Computed values

- monoclinic chromic chloride: rev-vdW-DF2 cell volume per atom 22.2 Å^3/atom; vs measured: CrCl3 (P3212): volume = 22.60 Å³/atom (diffraction)
- NaCl-type lutetium(III) nitride: r2SCAN+D4 cell volume per atom 13.2 Å^3/atom; vs measured: volume = 13.53 Å³/atom (diffraction)
- Mn5Si3-type Zr5Si3 (P63/mcm): HSE06 cell volume per atom 19.1 Å^3/atom; vs measured: volume = 18.71 Å³/atom (diffraction)
- YB6 (Pm-3m): BLYP cell volume per atom 10.0 Å^3/atom
- In4Se3 (Pnnm): revPBE+D3 cell volume per atom 27.1 Å^3/atom
- roquesite (copper indium disulfide): PBEsol cell volume per atom 20.8 Å^3/atom; vs measured: volume = 21.22 Å³/atom (diffraction)
- layered caesium antimony iodide: SCAN cell volume per atom 46.6 Å^3/atom; vs measured: volume = 45.73 Å³/atom (diffraction)
- rock-salt lithium iodide: revPBE cell volume per atom 28.8 Å^3/atom; vs measured: volume = 27.00 Å³/atom (diffraction)
- α-disodium tetraborate (P-1): HSE06 cell volume per atom 11.5 Å^3/atom; vs measured: volume = 10.13 Å³/atom (diffraction)
- rhombohedral chromic bromide: rev-vdW-DF2 cell volume per atom 26.4 Å^3/atom; vs measured: volume = 25.74 Å³/atom (diffraction)
- α-magnesium dihydride (P4_2/mnm): rev-vdW-DF2 cell volume per atom 10.2 Å^3/atom; vs measured: volume = 10.27 Å³/atom (diffraction)
- rhombohedral Sb2Te3 (R-3m): r2SCAN+rVV10, at 300 K with vibrations cell volume per atom 33.3 Å^3/atom; vs measured: volume = 31.24 Å³/atom (diffraction)
- HgIn2S4 (Fd-3m): B3LYP cell volume per atom 24.5 Å^3/atom; vs measured: volume = 22.57 Å³/atom (diffraction)
- RbOs2O6 (Fd-3m): vdW-DF2 cell volume per atom 15.5 Å^3/atom; vs measured: volume = 14.34 Å³/atom (2 K, diffraction)
- KEuGeS4 (P2_1): PBE cell volume per atom 27.3 Å^3/atom; vs measured: volume = 25.33 Å³/atom (167 K, diffraction)
- MoSi2-type Hf2Cu: HSE06+D3 cell volume per atom 18.0 Å^3/atom; vs measured: volume = 18.64 Å³/atom (diffraction)
- disodium peroxide (Na2O2) (P-62m): r2SCAN+D3 cell volume per atom 11.9 Å^3/atom; vs measured: volume = 12.48 Å³/atom (diffraction)
- cubic perovskite barium iridium trioxide: r2SCAN+D3 cell volume per atom 12.9 Å^3/atom; vs measured: volume = 13.79 Å³/atom (diffraction)
- orthorhombic tin(II) selenide (Pnma): PBE cell volume per atom 28.3 Å^3/atom; vs measured: SnSe (Fm-3m): volume = 27.27 Å³/atom (diffraction)
- Ba3Sr2Ti5O15 (C2/m): rev-vdW-DF2 cell volume per atom 12.4 Å^3/atom
- BaAl4Se7 (Pc): B3LYP cell volume per atom 28.6 Å^3/atom; vs measured: volume = 25.32 Å³/atom (93 K, diffraction)
- sodium octaborate (Na2B8O13) (P2_1/c): r2SCAN cell volume per atom 10.4 Å^3/atom; vs measured: volume = 10.70 Å³/atom (diffraction)
- KB6 (Pm-3m): vdW-DF2 cell volume per atom 10.8 Å^3/atom
- CaMgSi (Pnma): revTPSS cell volume per atom 22.7 Å^3/atom; vs measured: volume = 22.68 Å³/atom (100 K, diffraction)